Computed values

Task: estimate the HSE result for NaPO2F2 (space group C2/c).
Answer: theoretical minimum vertical gap between the valence and conduction bands 7.46 eV

Q: What does HSE give for stannite Cu$_{2}$ZnGeSe$_{4}$?
A: The theoretical minimum vertical gap between the valence and conduction bands is 0.81 eV and the theoretical band gap with SOC is 0.72 eV.
As measured, Cu2ZnGeSe4 (phase not stated) has a band gap of 1.63 eV (direct). As measured, Cu2ZnGeSe4 (I-4) has a band gap of 1.38 eV (powder, diffuse reflectance).

Q: What does HSE give for LuAlO$_{3}$ (space group P6$_{3}$/mmc)?
A: The theoretical minimum vertical gap between the valence and conduction bands is 5.66 eV, the theoretical band gap with SOC is 5.26 eV, the density is 7.33 g/cc and the energy relative to competing phases is 84 meV per atom.
Experimentally, LuAlO3 (perovskite, Pnma) has a density of 8.3 g/cm³ (single crystal, Ce-activated).

Task: estimate the HSE result for ZnGa2GeAs4 (space group I-4).
Answer: theoretical minimum vertical gap between the valence and conduction bands 0.95 eV

Task: estimate the HSE result for Na$_{2}$Si$_{2}$O$_{5}$ (space group P2$_{1}$).
Answer: theoretical minimum vertical gap between the valence and conduction bands 6.42 eV

Task: estimate the HSE result for KCaCrO$_{4}$F (space group P2$_{1}$/c).
Answer: theoretical minimum vertical gap between the valence and conduction bands 4.61 eV

Task: estimate the HSE result for Bi$_{8}$TiF$_{6}$ (space group P4/nmm).
Answer: theoretical minimum vertical gap between the valence and conduction bands 1.37 eV

Q: What does HSE06+D3 give for β-SnS (space group Cmcm)?
A: The theoretical minimum vertical gap between the valence and conduction bands is 0.96 eV, the density is 5.54 g/cc and the energy relative to competing phases is 17 meV per atom.
As measured, SnS (alpha-SnS, orthorhombic Pnma) has a smallest direct gap of 1.39 eV (single crystal, 27 K, spectroscopic ellipsometry). As measured, SnS (herzenbergite, Pnma) has a density of 5.22 g/cm³.

Q: What does HSE give for Bi$_{3}$Nb$_{3}$TeO$_{14}$ (space group R3)?
A: The theoretical minimum vertical gap between the valence and conduction bands is 2.85 eV.

Q: What does HSE06+D3 give for PdSnSe$_{4}$ (space group P2/c)?
A: The theoretical minimum vertical gap between the valence and conduction bands is 0.57 eV, the density is 6.78 g/cc and the energy relative to competing phases is 27 meV per atom.

Q: What does r2SCAN+U give for Cu$_{2}$Ti$_{2}$GeO$_{8}$ (space group C2/m)?
A: The theoretical minimum vertical gap between the valence and conduction bands is 2.14 eV and the theoretical band gap with SOC is 2.10 eV.

Q: What does HSE give for LuHO (space group F$\bar{4}$3m)?
A: The theoretical minimum vertical gap between the valence and conduction bands is 5.61 eV and the theoretical band gap with SOC is 5.03 eV.

Task: estimate the HSE result for Si$_{7}$Se$_{12}$S$_{2}$ (space group I$\bar{4}$).
Answer: theoretical minimum vertical gap between the valence and conduction bands 3.65 eV, density 2.15 g/cc and energy relative to competing phases 18 meV per atom

Task: estimate the HSE result for K$_{2}$CdZn$_{2}$GeTe$_{6}$ (space group C2/c).
Answer: theoretical minimum vertical gap between the valence and conduction bands 1.28 eV

Task: estimate the HSE result for MgTe$_{2}$ (space group Pnnm).
Answer: theoretical minimum vertical gap between the valence and conduction bands 1.41 eV

Task: estimate the HSE result for CoIrSb$_{6}$ (space group Pn$\bar{3}$).
Answer: theoretical minimum vertical gap between the valence and conduction bands 0.44 eV and theoretical band gap with SOC 0.41 eV

Task: estimate the HSE result for RbZnAuTe2 (space group Cmme).
Answer: theoretical minimum vertical gap between the valence and conduction bands 2.60 eV, theoretical band gap with SOC 1.99 eV, density 5.81 g/cc and energy relative to competing phases 34 meV per atom

Task: estimate the HSE result for TlPaO$_{3}$ (space group Pm$\bar{3}$m).
Answer: theoretical minimum vertical gap between the valence and conduction bands 4.20 eV

Task: estimate the HSE result for SrNdGaGeO$_{6}$ (space group P$\bar{1}$) (remark: 4f levels left out).
Answer: theoretical minimum vertical gap between the valence and conduction bands 4.33 eV

Q: What does HSE give for PbBi$_{6}$O$_{12}$ (space group P$\bar{1}$)?
A: The theoretical minimum vertical gap between the valence and conduction bands is 1.50 eV and the theoretical band gap with SOC is 1.41 eV.

Task: estimate the r2SCAN+U result for Cu2GeO3 (space group Cmc21).
Answer: theoretical minimum vertical gap between the valence and conduction bands 1.13 eV

Q: What does HSE give for TlBiSe2 (space group P63/mmc)?
A: The theoretical minimum vertical gap between the valence and conduction bands is 0.70 eV.

Q: What does HSE give for NaHf3Pt3CuSn2Sb2 (space group R3m)?
A: The theoretical minimum vertical gap between the valence and conduction bands is 1.05 eV.

Q: What does HSE give for cubic Ca6N2PbSe (space group Fm-3m, #225)?
A: The theoretical minimum vertical gap between the valence and conduction bands is 0.93 eV, the density is 4.08 g/cc and the energy relative to competing phases is -31 meV per atom.